According to r2SCAN0, Ba₃AlO₅ [P4/mbm] has a calculated E_g of 1.82 eV.
According to r²SCAN, double perovskite Sr₂FeWO₆ has a calculated E_g of 0.00 eV.
At the G0W0 with spin-orbit coupling level, Cs2ZnSe2 [Ibam] shows a calculated E_g of 3.88 eV.
According to r²SCAN, cubic Laves phase ScFe₂ has a calculated E_g of 0.00 eV.
At the HSE level, Cs₂CeO₃ [Cmc2₁] shows a calculated E_g of 4.05 eV.
At the HSE level, Hf₉W₄Se [P6₃/mmc] shows a calculated E_g of 0.00 eV.
According to r²SCAN, CaRuSi2 [P21/m] has a calculated E_g of 0.00 eV.
At the HSE level, SrGeO₃ [Pm3̄m] shows a calculated E_g of 2.01 eV. In experiments on it, the band gap is 2.8 eV (cubic perovskite).